{"formula": "zinc-blende MgSe", "sg": "F-43m", "xc": "MACE-MPA-0 (machine-learned potential)", "ΔE relative to the B1 phase [meV/atom]": -17.84}
{"formula": "KTaO₃", "sg": "Pm-3m", "case": "ε_biax = -3.6% in the (001) plane", "xc": "WC", "remark": "doubtful", "hole effective mass mh* harmonically averaged over directions [m_e]": 1.407}
{"formula": "CuAu-ordered GaAlN2", "sg": "P-4m2", "xc": "TPSS", "electron effective mass m* [m_e]": 0.24}
{"formula": "NaNCO", "sg": "R3m", "xc": "WC", "electron effective mass m* [m_e]": 0.66}
{"formula": "Pb₂SnSe₃", "sg": "I4/mmm", "xc": "MACE-MPA-0 (machine-learned potential)", "E_f [eV atom⁻¹]": -0.53}
{"formula": "YAgO₂", "sg": "P6₃/mmc", "xc": "PET-OMAD-S (machine-learned potential)", "K0 [GPa]": 114}
{"formula": "V2WCN2", "sg": "P3m1", "xc": "DFT-PBEsol", "remark": "doubtful", "bulk resistivity at room temperature [micro-ohm cm]": 30.6}
{"formula": "RuO2", "sg": "P42/mnm", "case": "+0.75% uniaxial strain along [110]", "xc": "DFT-PBEsol", "mean lateral strain ε_lat [%]": -0.122}
{"formula": "MgZn₂O₃", "sg": "I-4m2", "case": "uniaxial strain ε = +4.5% along [001]", "xc": "RPBE+D3", "volume [Å³ per atom]": 12.5}
{"formula": "antifluorite Na₂Se", "xc": "GLLB-SC", "hole effective mass mh* harmonically averaged over directions [m_e]": 1.085}
{"formula": "NbMo₃", "sg": "P4/mmm", "xc": "WC", "density of states N(E) averaged over approximately EF ± 0.2 eV [states/eV per atom]": 0.518, "mean magnitude of the group velocity on the Fermi surface [10⁵ m/s]": 7.183}
{"formula": "δ-HfN", "case": "pressure: 10 GPa", "xc": "DFT-r2SCAN", "λe-ph": 0.874, "electron mean free path λ (300 K) [nm]": 5.059}
{"formula": "PdTe", "sg": "P63/mmc", "case": "on the lattice of ScTe", "xc": "DFT-PBEsol", "density of states N(E) averaged over approximately EF ± 0.2 eV [states/eV per atom]": 0.628, "elastic stiffness c11 [GPa]": 56.41, "elastic stiffness c12 [GPa]": 52.33, "elastic stiffness c13 [GPa]": 41.77, "elastic stiffness c33 [GPa]": 45.23, "elastic stiffness c44 [GPa]": -0.45}
{"formula": "CaMg₂As₂", "sg": "P-3m1", "xc": "WC", "calculated lowest direct bandgap [eV]": 1.568}
{"formula": "Y₄Se₃S", "sg": "Pm-3m", "xc": "DFT-PBEsol", "longitudinal wave speed cL in a polycrystal [km/s]": 4.940, "isotropic aggregate VS [km/s]": 2.542, "Debye temperature ΘD from the average sound velocity [K]": 300.9}
{"formula": "TiAl", "sg": "P2/m", "xc": "WC", "density of states N(E) averaged over approximately EF ± 0.2 eV [states/eV per atom]": 0.714}
{"formula": "CaO", "case": "ε_biax = +2.4% in the (001) plane", "xc": "DFT-PBE", "volume [Å³ per atom]": 14.7, "experimental value": "unstrained CaO (Fm-3m): volume 13.97 Å³/atom (293 K, diffraction)"}
{"formula": "3C-SiC", "sg": "F-43m", "xc": "SCAN", "electron effective mass m* [m_e]": 0.29, "experimental value": "electron mass 0.31 m_e (zincblende)"}
{"formula": "half-Heusler TiCoSb", "sg": "F-43m", "case": "+2.4% biaxial strain in the (001) plane", "xc": "rVV10", "strain energy [meV/atom]": 15.46, "direction-averaged in-plane stress σip (positive for tension) [GPa]": 5.995}
{"formula": "AlBPSb", "sg": "P3m1", "xc": "PBEsol+SOC", "hole effective mass mh* harmonically averaged over directions [m_e]": 0.266}
{"formula": "calcite (CaCO₃)", "case": "uniaxial strain ε = +3% along [0001]", "xc": "DFT-PBEsol", "remark": "without LO-TO splitting", "maximum zone-center phonon frequency (no LO-TO splitting) [cm⁻¹]": 1427, "experimental value": "CaCO3 (calcite, R-3c): highest zone-centre phonon 1440 cm⁻¹ (powder, film, micro-Raman)"}
{"formula": "zinc-blende CdS", "sg": "F-43m", "xc": "DFT (LDA)", "hole effective mass mh* harmonically averaged over directions [m_e]": 0.278, "experimental value": "CdS (P63mc): hole mass 0.8 m_e (density-of-states)"}
{"formula": "Ti₂Ag", "sg": "I4/mmm", "xc": "DFT-PBEsol", "elastic stiffness c13 [GPa]": 116.1, "elastic stiffness c33 [GPa]": 155.1, "elastic stiffness c44 [GPa]": 77.00, "isotropic Poisson ratio (VRH)": 0.334, "longitudinal wave speed cL in a polycrystal [km/s]": 5.237, "isotropic aggregate VS [km/s]": 2.613}
{"formula": "rock-salt CaS", "case": "ε_biax = -0.8% in the (111) plane", "xc": "DFT-PBEsol", "volume [Å³ per atom]": 22.2, "experimental value": "unstrained CaS (Fm-3m): volume 23.03 Å³/atom (diffraction)"}
{"formula": "Ag", "case": "ε_biax = -1.5% in the (001) plane", "xc": "WC", "basal-plane ρλ [10⁻¹⁶ Ω m²]": 8.359, "c-axis resistivity scaling figure of merit (ρ0λ) [10⁻¹⁶ Ω m²]": 8.290}
{"formula": "WSi", "sg": "P-6m2", "xc": "DFT-PBEsol", "calculated band gap Eg [eV]": 0.00}
{"formula": "SiSn", "sg": "P63mc", "case": "+1.5% biaxial strain in the (0001) plane", "xc": "DFT-PBEsol", "volume [Å³ per atom]": 27.5}
{"formula": "RuP₂", "sg": "Immm", "xc": "vdW-DF", "density of states N(E) averaged over approximately EF ± 0.4 eV [states/eV per atom]": 0.318}
{"formula": "fluorite-type CoSi₂", "sg": "Fm-3m", "case": "uniaxial strain ε = -2% along [001]", "xc": "DFT-PBEsol", "basal-plane ρλ [10⁻¹⁶ Ω m²]": 8.987, "c-axis resistivity scaling figure of merit (ρ0λ) [10⁻¹⁶ Ω m²]": 9.535, "strain energy [meV/atom]": 2.454, "uniaxial stress (+ tensile, − compressive) [GPa]": -3.168}
{"formula": "InAlP₂", "sg": "P3m1", "case": "same cell size and shape as GaAlP₂", "xc": "PBE0@PBE", "calculated lowest direct bandgap [eV]": 3.429, "experimental value": "Al0.5In0.5P (alloy, F-43m): smallest direct gap 2.69 eV (film, 5 K)"}
{"formula": "hcp Cd", "sg": "P6₃/mmc", "xc": "DFT-r2SCAN", "remark": "doubtful: it relaxed to a cell whose proportions differ from the given one's by over 8%", "volume [Å³ per atom]": 21.9, "experimental value": "volume 21.59 Å³/atom (diffraction)"}
{"formula": "beta-cristobalite SiO2", "sg": "I-42d", "case": "at 2 GPa", "xc": "DFT-PBEsol", "remark": "doubtful", "hole effective mass mh* harmonically averaged over directions [m_e]": 6.316}